Calculated properties

GGA-PBEsol gives a neutral rhodium vacancy (site 1 of 2) in tetragonal TaRu2RhAl2 (P4mm) (48-atom cell) a DOS within ~0.4 eV of EF of 0.586 states/eV per atom.

MS1 predicts that tetragonal GaBAs2 (I-42d) has a calculated largest eigenvalue gap in the neighborhood of the Fermi level of 1.212 eV and a calculated energy gap between occupied and unoccupied states of 1.212 eV.

rVV10 gives monoclinic RuTlOCl4 (C2/m) a bulk modulus K of 39 GPa.

TASK gives monoclinic ordered In0.5Al0.5Se (C2/c) an electron effective mass m* of 0.27 mₑ.

r²SCAN gives a neutral nitrogen interstitial in monoclinic Sc4AuSeS2 (P2/m) (32-atom cell) a DOS within ~0.4 eV of EF of 0.514 states/eV per atom.

GAM gives a molybdenum substitutional on iron (site 1 of 4) in cubic Fe13Ge3 (Pm-3m) (1 in 26) (remark: doubtful: it includes the strain energy of another functional's geometry) a substitution energy E_sub of 1.17 eV.

GGA-PBEsol predicts that tetragonal Ce2NiGa10 (I4/mmm) has a cell length a of 4.261 Å and a unit-cell parameter c of 25.77 Å.

r2SCAN+D4 gives hexagonal Ba5Al6 (P-6m2) a DOS within ~0.4 eV of EF of 0.630 states/eV per atom.

r²SCAN gives hexagonal MgYZn(10-10) surface (P-62m) (12.9 Å film) a work function of 3.11 eV.

r²SCAN gives a neutral palladium vacancy (site 1 of 2) in trigonal RuIrPd (P3m1) (54-atom cell) an average outward displacement of the defect's nearest neighbors of -0.041 Å and a maximum host-atom displacement of 0.055 Å.

r²SCAN gives a magnesium substitutional on silicon in orthorhombic CuSiO3 (Pmma) (1 in 8) (remark: not the ground state) a calculated largest eigenvalue gap in the neighborhood of the Fermi level of 0.382 eV and a calculated energy gap between occupied and unoccupied states of 0.271 eV. Experimentally, undoped CuSiO3 (dehydrated dioptase, R-3) has a band gap of 3.52 eV (powder, 300 K, UV-VIS reflectance).

SevenNet-l3i5 (machine-learned potential) gives monoclinic Al5N2PSbAs (Cm) a bulk modulus K of 68 GPa.